rock-salt InN (Fm-3m) by DFT-PBE → volume per atom 13.0 Å³ per atom [experiment: InN (P63mc): volume = 15.39 Å³/atom (diffraction)]
monoclinic Si2GeO6 (C2, No. 5) by DFT (r2SCAN) → volume per atom 12.9 Å³ per atom
Cr5NbC6 (Pmmm) by DFT-PBEsol → volume per atom 8.8 Å³ per atom
RuWN2 (P3m1) by DFT (LDA) → volume per atom 11.0 Å³ per atom